Calculated properties

formula  space group  system  method  remark  result  expt.
YCo2Si2  I4/mmm  at 5 GPa  HSE06 hybrid DFT  -  density of states N(E) averaged over approximately E_F ± 0.2 eV 0.220 states/eV per atom  -
tetragonal MnPd5As  P4/mmm  -1% biaxial strain in the (001) plane  PBEsol+DMFT  not the ground state  largest long-lived d-shell local moment in the paramagnetic state 4.178 Bohr magnetons; largest unscreened (instantaneous) d-shell local moment 4.247 Bohr magnetons  -
rhombohedral PbTaNbV2O11  R3m  -2% biaxial strain in the (0001) plane  DFT (PBEsol)  doubtful  hole effective mass m_h* harmonically averaged over directions 1.918 m0  -
tetragonal Ta2VMo5  I4/mmm  -  r²SCAN+SOC  -  mean atomic volume 15.8 Å³ per atom  -
tetragonal MgTiO3  P4mm  -  HSE06 hybrid DFT  -  calculated energy gap 4.72 eV  MgTiO3 (geikielite, R-3): band gap = 3.7 eV
rhombohedral In2PbMo2O8  R-3m  -  HSE06 hybrid DFT  -  calculated energy gap 2.93 eV  -
tetragonal Co5Pd  P4/mmm  -  SevenNet-l3i5 (machine-learned potential)  -  mean atomic volume 11.9 Å³ per atom  -
Co3Ni2Si5  C2/m  on the lattice of Co3Pt2Si5  r2SCAN meta-GGA  -  nearest-neighbor distance averaged over all atoms 2.304 angstrom; average distance from the Ni site to its 12 nearest neighbors 2.635 angstrom  -
Hf2V3Rh  R-3m  -  HSE06 hybrid DFT  without LO-TO splitting  top zone-centre optical mode 344 1/cm  -
monoclinic MoAs2  C2/m  -1% biaxial strain in the (010) plane  r2SCAN meta-GGA  -  lattice parameter a 8.981 angstrom; lattice parameter b 3.351 angstrom; c 7.667 angstrom; volumetric mass density 8.117 g/cm3; nearest-neighbor distance averaged over all atoms 2.533 angstrom; d_min(Mo–first shell) 2.570 angstrom  MoAs2 (monoclinic, C2/m): a = 9.064, c = 7.718 Å (single crystal, X-ray diffraction, on the paper's own axes)
orthorhombic Ge3Si3C4  Imm2  -  r2SCAN meta-GGA  -  mean atomic volume 12.9 Å³ per atom  -
ZrTiPd2Cu2Al2  P-4m2  +2.25% uniaxial strain along [001]  DFT (PBEsol)  -  density of states N(E) averaged over approximately E_F ± 0.2 eV 0.459 states/eV per atom; E_strained − E_unstrained 1.593 meV per atom; uniaxial stress (+ tensile, − compressive) 1.452 GPa  -